Simulation summary

Ba4 Cl4 Si1 in C2/m, (001) slab, 9.7 Å thin film | r2SCAN | valence band maximum below the vacuum level 2.7 eV
SrTiO3 (STO) in R-3, (11-20) slab, 8.0 Å thin film | PBEsol | valence band maximum below the vacuum level 5.9 eV; vs experiment: SrTiO3 (cubic perovskite, Pm-3m): ionisation energy = 7.5 eV ((001) face, photoelectron spectroscopy)
TeAsCl in P3m1, sheet, 1 layer | LDA+SOC (remark: doubtful) | valence band maximum below the vacuum level 5.5 eV
Cl3 Fr1 Tl2 in I4/mmm, (100) slab, 9.4 Å thin film | PBEsol | valence band maximum below the vacuum level 5.2 eV
H4 Pd1 Rb2 in I4/mmm, (100) slab, 12.0 Å thin film | PBEsol | valence band maximum below the vacuum level 4.6 eV
ZnTe (zinc telluride) in P63mc, (10-10) slab, 7.4 Å thin film | LDA | valence band maximum below the vacuum level 5.4 eV; vs experiment: ZnTe (F-43m): ionisation energy = 5.79 eV
Ba1 Ir1 P1 in Cmce, (001) slab, 3.8 Å thin film | HSE06 | valence band maximum below the vacuum level 4.7 eV
CaAlSiN3 (CASN) in P21, (100) slab, 14.7 Å thin film | optB86b-vdW | valence band maximum below the vacuum level 3.9 eV